1. YZnNiSn2 [I-4m2]: hybrid DFT (HSE06) formation energy -0.41 eV per atom
2. LuHAt2 [P63/mmc], at 4 GPa: HSE06+D3 lattice constant a 3.884 Å, lattice constant c 14.95 Å, density 10.13 g/cm³, mean distance to the nearest neighbour 2.673 Å, shortest distance from H to its first shell of neighbours 2.243 Å, longest distance from H to its first shell of neighbours 2.243 Å
3. monoclinic Cu2CdSiTeS3 [Cm]: MACE-MPA-0+D3(BJ) (machine-learned potential) bulk modulus 69 GPa
4. rhombohedral Hf2V3Co [R-3m], [11-20] axis strained uniaxially by +1%: HSEsol density of states within about 0.2 eV of the Fermi level 0.305 states/eV per atom, energy relative to the unstrained cell 0.716 meV/atom, uniaxial stress, positive in tension 1.710 GPa
5. Ga3AsSb2 [Cmc21]: hybrid DFT (HSE06) (remark: doubtful: it includes the strain energy of another functional's geometry) formation energy -0.29 eV per atom
6. triclinic ordered In0.5Ga0.5Se0.5Te0.5 [P1]: DFT (LDA) (remark: doubtful: it relaxed to a cell whose proportions differ from the given one's by over 8%) volume 26.8 Å³ per atom
7. orthorhombic La2PtAgZn4 [Amm2]: DFT (PBEsol) formation energy -0.49 eV per atom
8. Na2CoSnI6 [R3]: DFT (r2SCAN) magnetic moment 0.30 μB per atom
9. 4H-carborundum [P63mc], at 7.5 gigapascals: PET-OMAD-S (machine-learned potential) volume 10.0 Å³ per atom; vs experimental value: SiC (R3m) at ambient pressure: volume = 10.33 Å³/atom (diffraction)
10. InGaO3 II, [11-20] axis strained uniaxially by -1.5%: hybrid DFT (HSE06) theoretical smallest direct gap 3.559 eV; vs experimental value: unstrained InGaO3 (β-Ga2O3 type, C2/m): band gap = 3.3 eV (approximate)
11. cubic K2SnH6 [Fm-3m]: DFT (r2SCAN) (remark: without LO-TO splitting) highest zone-center phonon 1592 cm⁻¹
12. hexagonal TiCoSi [P63mc]: r2SCAN-L volume 13.1 Å³ per atom
13. trigonal ordered Zn0.5Hg0.5S [P3m1]: PBEsol+U+D4 elastic constant C33 132.7 GPa, elastic constant C44 18.40 GPa, Poisson's ratio (Hill average) 0.361, longitudinal speed of sound in a polycrystal 3.950 km/s, transverse speed of sound in a polycrystal 1.842 km/s, elastic Debye temperature 221.0 K
14. tetragonal ordered Cs0.5Rb0.5LiSe [P4mm]: AM05 (remark: without LO-TO splitting) highest zone-center phonon 347 cm⁻¹
15. Cs3At2IBr3Cl3 [Cm]: DFT (PBEsol) electron effective mass 0.75 electron masses
16. rhombohedral RbAsTe2 [R3m]: DFT (PBEsol) formation energy -0.39 eV per atom
17. Ba2NBr [R-3m]: sX-LDA theoretical band gap 1.53 eV
18. Zr4CoNi [I422]: DFT (LDA) density of states within about 0.4 eV of the Fermi level 1.109 states/eV per atom
19. monoclinic PbMg2ZnSe4 [Pm]: PET-MAD-S 1.6 (machine-learned potential) formation energy -1.01 eV per atom
20. monoclinic ordered Sn0.5Si1.5GeN4 [Pm]: r2SCAN+D3(BJ)-ATM mean electronic relative permittivity 4.545, long-wavelength refractive index (mean over directions) 2.132
21. tetragonal TiNbAu [P4/nmm]: HISS+SOC theoretical band gap 0.00 eV
22. cubic Co3MgC [Pm-3m], with the lattice vectors of Co3ZnC: hybrid DFT (HSE06) (remark: doubtful; without LO-TO splitting) highest zone-center phonon 657 cm⁻¹
23. tetragonal Nb4GaSi [I422]: hybrid DFT (HSE06) volume 16.5 Å³ per atom
24. B2Cl3I3 [Pm], at 1.5 GPa: r2SCAN+D3(BJ) volume 29.3 Å³ per atom
25. tetragonal In6AlN7 [I-4m2]: DFT (r2SCAN) volume 14.8 Å³ per atom
26. monoclinic ordered HgBr1.5I0.5 [Cm]: SevenNet-l3i5+D3(BJ) (machine-learned potential) lowest optical phonon at the zone centre (negative if imaginary) 12.10 cm⁻¹
27. Sc7AlN8 [Cmmm]: PET-OMat-S (machine-learned potential) (remark: without LO-TO splitting) highest zone-center phonon 654 cm⁻¹
28. monoclinic SnPtS2Se2 [C2/m], [001] axis strained uniaxially by -0.8%: r2SCAN+D3(BJ) energy relative to the unstrained cell 0.628 meV/atom, uniaxial stress, positive in tension -1.044 GPa
29. monoclinic Y2BiSbSe6 [Pm], with the lattice vectors of Y2BiSbS6: GLLB-SC theoretical smallest direct gap 1.320 eV
30. BiSb3S4Te2 [Pm]: HSE06+D3(BJ) electron effective mass 0.19 electron masses
31. trigonal Ta2NbV2N5 [P3m1]: DFT (r2SCAN) density of states within about 0.2 eV of the Fermi level 0.063 states/eV per atom
32. monoclinic SrIrCd2 [Cm]: BEEF-vdW density of states within about 0.4 eV of the Fermi level 0.525 states/eV per atom